La10Al5Br4 (I4/mcm): calculated and measured properties

Volume: calculated: r²SCAN+rVV10 29.51 Å³/atom | expt.: 29.56 Å³/atom (293 K, diffraction)